DFT results

PBE run on calcium magnesium silicide (CaMgSi) (space group No. 62) finished: longest distance from Si to its first shell of neighbours = 3.202 Å
SevenNet-0 (machine-learned potential) run on MgMn5S3Se3 (space group P3m1) finished: elastic constant C44 = 14.27 GPa
PET-OMat-S (machine-learned potential) run on TaWCN (space group No. 156) (remark: without LO-TO splitting) finished: highest zone-center phonon frequency = 676 cm-1
PBE run on TaPbS2 (space group No. 194), -1.6% biaxial strain in the (0001) plane finished: strain normal to the (0001) plane = 0.534 %
LDA run on MgInP2C2 (space group No. 25) (remark: doubtful) finished: density of states within about 0.2 eV of the Fermi level = 0.293 states/eV per atom
r2SCAN run on NbMoN2 (space group No. 164), +1.6% biaxial strain in the (0001) plane finished: density of states within about 0.2 eV of the Fermi level = 0.406 states/eV per atom, mean Fermi velocity = 5.767 10⁵ m/s
PBEsol run on CdZnNb2S7 (space group No. 5), -0.75% biaxial strain in the (001) plane finished: lattice constant a = 7.405 Å, lattice constant b = 10.68 Å, lattice constant c = 6.456 Å, density = 3.862 g/cm³, mean distance to the nearest neighbour = 2.288 Å, shortest distance from S to its first shell of neighbours = 2.199 Å
LDA run on ScAuSTe (space group No. 25) (remark: doubtful: it includes the strain energy of another functional's geometry) finished: formation energy = -1.0 eV/atom
SevenNet-l3i5 (machine-learned potential) run on La2CoO4 (space group I4/mmm), -1% biaxial strain in the (001) plane finished: energy relative to the unstrained cell = 1.431 meV/atom, mean in-plane stress, positive in tension = -1.656 GPa
PBEsol run on γ-Zn3P2O8 (space group P21/c) finished: volume = 12 Å³/atom; vs lab value: Zn3P2O8 (C2/c): volume = 12.80 Å³/atom (diffraction)
PBE run on CsCu2Br3 (space group No. 63), -1.2% biaxial strain in the (001) plane finished: longest distance from Cs to its first shell of neighbours = 3.813 Å, strain normal to the (001) plane = 0.987 %
r2SCAN run on ordered Cd0.5Zn0.5Se0.5S0.5 (space group No. 25), -3% biaxial strain in the (001) plane finished: volume = 23 Å³/atom
PBE run on KScMg2F8 (space group No. 8) finished: calculated band gap = 5.1 eV
rVV10 run on 2H-tungsten(IV) telluride, -0.75% uniaxial strain along [1-100] finished: volume = 27 Å³/atom
HSEsol run on sinoite (disilicon dinitride oxide) finished: calculated smallest direct gap = 6.474 eV
PBEsol run on GePb2O6 (space group C2) finished: mean distance from the Pb site to its 4 nearest neighbours = 2.153 Å
rev-vdW-DF2 run on B2NP (space group No. 187) finished: mean electron effective mass = 0.12 m_e
PBE run on WC-type NbN (space group P-6m2), -4.5% biaxial strain in the (0001) plane finished: volume = 10 Å³/atom; vs lab value: unstrained NbN (P-6m2): volume = 10.44 Å³/atom (diffraction)
PBE run on CuAl3 (space group R-3m) finished: resistivity times mean free path, ρλ (along c) = 6.783 10⁻¹⁶ Ω m²
PET-OMAD-S (machine-learned potential) run on titanium(IV) oxide (TiO2) (space group No. 227), +2.25% biaxial strain in the (001) plane, other dimensions held finished: energy relative to the unstrained cell = 14.06 meV/atom, mean in-plane stress, positive in tension = 3.977 GPa
LDA run on W2CoNi (space group No. 123) (remark: not the ground state) finished: density of states within about 0.2 eV of the Fermi level = 1.217 states/eV per atom, mean Fermi velocity = 2.755 10⁵ m/s, largest spin moment on one atom = 0.000 μB
LDA run on Al3B5N8 (space group Pmm2), at 2 GPa finished: calculated band gap = 3.5 eV
optB88-vdW run on TaWAs2Cl2 (space group No. 187), at 2 GPa finished: volume = 19 Å³/atom
LDA (VWN) run on HfV2W3 (space group No. 65) finished: density of states within about 0.2 eV of the Fermi level = 0.943 states/eV per atom
EAM (force field) run on NiCuAl2 (space group No. 187) (remark: doubtful: it relaxed to a cell whose proportions differ from the given one's by over 8%) finished: lowest optical phonon at the zone centre (negative if imaginary) = 65.92 cm⁻¹
HSE06@PBE run on GeSiO4 (space group C2), +1.6% biaxial strain in the (001) plane, other dimensions held finished: calculated band gap = 6.4 eV
PBEsol run on TlSe-type thallium indium sulfide, +3% shear strain between [001] and [100] finished: energy relative to the unstrained cell = 0.750 meV/atom, shear stress = 0.327 GPa
rSCAN run on SbBN2 (space group No. 160) finished: density of states within about 0.2 eV of the Fermi level = 0.226 states/eV per atom, mean Fermi velocity = 5.019 10⁵ m/s
LDA run on MnTa2Fe (space group No. 123) finished: density = 14.51 g/cm³, mean distance to the nearest neighbour = 2.599 Å, lattice constant a = 3.008 Å, lattice constant c = 5.980 Å, mean distance from the Mn site to its 12 nearest neighbours = 2.731 Å
PBE run on SnHfSiO6 (space group No. 3), +2% biaxial strain in the (001) plane finished: longest distance from Hf to its first shell of neighbours = 1.946 Å, strain normal to the (001) plane = -2.365 %
HSE06 run on WTeSe, two-dimensional crystal finished: electron affinity = 3.5 eV
PBEsol run on Zr3MoC4 (space group C2/m), +4.5% uniaxial strain along [001] finished: density of states within about 0.2 eV of the Fermi level = 0.365 states/eV per atom, energy relative to the unstrained cell = 29.89 meV/atom, uniaxial stress, positive in tension = 17.59 GPa